DFT results

monoclinic Al2GaIn3Sb6 (P2), Zn-for-Al substitution, 1/4 substitution | DFT-HSE06 | calculated widest gap near the Fermi level 0.762 eV | calculated gap between filled and empty levels 0.000 eV
LiBaPO4 (Cc), Si substituting for P, 1 in 6 | DFT-HSE06 | calculated widest gap near the Fermi level 4.376 eV | calculated gap between filled and empty levels 2.070 eV | net spin moment of the cell 1 μB | largest spin moment on one atom 0.453 μB
rhombohedral potassium lanthanum sulfide (R-3m) | evGW@r²SCAN | calculated widest gap near the Fermi level 5.273 eV | calculated gap between filled and empty levels 5.273 eV [experiment: KLaS2 (R-3m): band gap = 3.82 eV (doped, band edge in photoluminescence excitation)]
Pb4CdTe5 (C2/m), Sn substituting for Pb (site 2 of 2), 1 in 12 | DFT-HSE06 | calculated widest gap near the Fermi level 0.710 eV | calculated gap between filled and empty levels 0.710 eV
Bi2Se2Te, 2D form | DFT-HSE06 | calculated widest gap near the Fermi level 1.387 eV | calculated gap between filled and empty levels 1.387 eV
MoO3-II (P21/m), Si substituting for Mo, 1 in 8 | rVV10 (remark: doubtful) | calculated widest gap near the Fermi level 0.864 eV [experiment: undoped MoO3 (Pnma): band gap = 2.9 eV (crystalline)]
orthorhombic VMgO3 (Cmcm), As-for-O substitution (4-fold site), 1/18 substitution | DFT-PBEsol (remark: doubtful) | calculated widest gap near the Fermi level 0.521 eV
beta-platinic oxide (Pnnm) | DFT-HSE06 | calculated widest gap near the Fermi level 1.892 eV | calculated gap between filled and empty levels 1.892 eV [experiment: PtO2 (P-3m1): band gap = 1.8 eV (nanostructure, quoted from Jin et al.)]
YInAl6N8 (Pm), Pb substituting for Al (site 2 of 6), 1 in 12 | r²SCAN+rVV10 | calculated widest gap near the Fermi level 1.187 eV | calculated gap between filled and empty levels 0.000 eV
wurtzite CdTe (P63mc), Sn substituting for Te, 1 in 18 | DFT-r2SCAN (remark: doubtful) | calculated widest gap near the Fermi level 0.267 eV [experiment: CdTe (wurtzite, P63mc): band gap = 1.53 eV (nanostructure, micro-photoluminescence)]
rhombohedral Ni5Ba6O15 (R32), Mg-for-Ni substitution (site 3 of 3), 1/5 substitution | DFT-HSE06 | calculated widest gap near the Fermi level 2.726 eV | calculated gap between filled and empty levels 2.726 eV | net spin moment of the cell 0.000 μB | largest spin moment on one atom 0.000 μB
triclinic CuFeK2C6N6 (P-1) | DFT (LDA) | calculated widest gap near the Fermi level 3.619 eV | calculated gap between filled and empty levels 0.460 eV